DFT results

formula  symmetry  system  functional  remark  result  expt.
BAlAsSb  Pm  -  DFT (PBEsol)  -  mean bond length between the B site and its 4 nearest neighbours 2.251 Å  -
B2 W0.5Mo0.5  -  -  MACE-MPA-0 (machine-learned potential)  -  volume per atom 15.8 Å3/atom  -
perovskite magnesium metagermanate  -  (001) plane strained biaxially by +1%, remaining dimensions unchanged  DFT-LDA  -  calculated direct band gap 2.889 eV  unstrained MgGeO3 (Pbca): optical gap = 5.68 eV (polycrystal, 295 K, diffuse reflectance)
NiVGeSi  Pm  -  SevenNet-0 (machine-learned potential)  -  softest optical mode frequency at q = 0 (negative if unstable) 89.51 cm^-1  -
hexagonal GaInO3  -  fixed LuGaO3 cell  HSE06 hybrid DFT  -  calculated direct band gap 3.411 eV  unstrained GaInO3 (β-Ga2O3 type, C2/m): band gap = 3.3 eV (approximate)
β-Cu2BaS2  -  under uniaxial strain of -2% in the [100] direction  PET-MAD-S 1.6 (machine-learned potential)  without LO-TO splitting  highest optical phonon frequency at Γ 304 cm^-1  -
Ba3BPO3  P63/mmc  -  HSE06 hybrid DFT  -  calculated energy gap 2.20 eV  -
InAuPdPt  Pmm2  biaxially strained by -0.5% in the (001) plane  DFT (PBE)  -  longest Pd bond length in the first coordination shell 3.027 Å; strain perpendicular to the (001) plane 0.566 %  -
Al5InSb6  P31m  biaxially strained by +1.2% in the (10-10) plane  GLLB-SC  -  calculated direct band gap 1.467 eV  -
SiGa  P63/mmc  -  DFT-LDA  -  DOS near EF (about ±0.2 eV) 0.420 states/eV per atom; average vF 12.07 10⁵ m/s; energy per atom referenced to the I-4m2 structure 82.16 meV per atom  -
C14 HfAl2  P63/mmc  +3% biaxial strain in the (0001) plane  r2SCAN meta-GGA  doubtful: the average over energy may be far from the value at the Fermi level itself, and can even change the other way  DOS near EF (about ±0.4 eV) 0.363 states/eV per atom  -
YKSi2O6  I-42m  -  MACE-MPA-0+D3(BJ) (machine-learned potential)  -  softest optical mode frequency at q = 0 (negative if unstable) 32.19 cm^-1  -
Ta2PdS5Se  -  isolated sheet, uniaxial strain of +3% parallel to the shortest primitive vector  PW91  doubtful  workfunction 5.62 eV  -
orthorhombic lutetium chromite  -  (001) plane strained biaxially by +3%, remaining dimensions unchanged  DFT (PBEsol)  not the ground state; doubtful  strain energy per atom 27.50 meV per atom  -
Ag2LiScF6  Fm-3m  at 6 GPa  DFT-LDA  -  calculated direct band gap 2.385 eV  -
MoVTaO8  Cm  biaxially strained by -1.5% in the (010) plane  MACE-MPA-0 (machine-learned potential)  -  volume per atom 13.6 Å3/atom  -